DFT results

PBEsol run on ordered W0.8Mo0.2 [No. 12], +1.6% biaxial strain parallel to (100) finished: atomic volume = 16.0 Å3/atom
WC run on Cu3AsSe4 [I-42m], at 3 GPa finished: density of states within about 0.2 eV of the Fermi energy = 0.264 states/eV per atom
PET-OMat-S+D3(BJ) (machine-learned potential) run on ordered In0.4Al0.6As [No. 119], +0.75% shear, axes [100] and [001] finished: E(ε) − E(0) = 0.197 meV per atom, τ_shear = 0.329 GPa
PBEsol run on HfCoNiSi2 [P42/mmc] finished: atomic volume = 13.1 Å3/atom
PBEsol run on Cs2PtAuF6 [No. 225] (remark: doubtful: it includes the strain energy of another functional's geometry) finished: enthalpy of formation = -1.87 eV per atom
LDA run on Sn4SSeTe2 [No. 6], +0.8% biaxial strain parallel to (001) finished: E(ε) − E(0) = 0.551 meV per atom, average of the two in-plane principal stresses (tension taken as positive) = 0.442 GPa
PBEsol run on AgCrTiS4 [No. 10] finished: net spin moment = 0.41 μB per atom
RPBE run on PbGe7 [No. 156] finished: enthalpy of formation = 0.11 eV per atom
MACE-MPA-0 (machine-learned potential) run on NaCaNbBiO6 [F-43m] (remark: without LO-TO splitting) finished: highest Γ-point phonon frequency = 799 cm^-1
WC run on Ru2CuNi [No. 47] finished: density of states within about 0.2 eV of the Fermi energy = 1.130 states/eV per atom, mean Fermi speed = 3.356 10⁵ m/s
r2SCAN run on Cd2BiBr [No. 187] finished: calculated band gap E_g = 0.00 eV
optB88-vdW run on TaMo [Cmmm], +0.8% biaxial strain in the (001) plane finished: density of states within about 0.2 eV of the Fermi energy = 0.704 states/eV per atom, mean Fermi speed = 6.722 10⁵ m/s, E(ε) − E(0) = 1.968 meV per atom, average of the two in-plane principal stresses (tension taken as positive) = 2.254 GPa
PBE run on BaSrZr2O6 [No. 38], +3% biaxial strain parallel to (010) (remark: doubtful) finished: E(ε) − E(0) = 20.36 meV per atom
WC+SOC run on ScGaN2 [P4/mmm] finished: calculated band gap E_g = 0.00 eV
GFN1-xTB (tight binding) run on ordered W0.25Mo0.75S2 [No. 8] (remark: doubtful: it relaxed to a cell whose proportions differ from the given one's by over 8%) finished: atomic volume = 17.4 Å3/atom
revPBE run on MnCo3 [No. 166], -1% biaxial strain parallel to (0001) finished: density of states within about 0.2 eV of the Fermi energy = 1.108 states/eV per atom, mean Fermi speed = 2.925 10⁵ m/s, spin polarisation in the vicinity of the Fermi level = -40.86 %, largest local magnetic moment (spin contribution) = 2.823 μ_B; vs measured: unstrained Co0.75Mn0.25 (alloy, Fm-3m): ordered moment = 0.6 μB (for Co, average moment)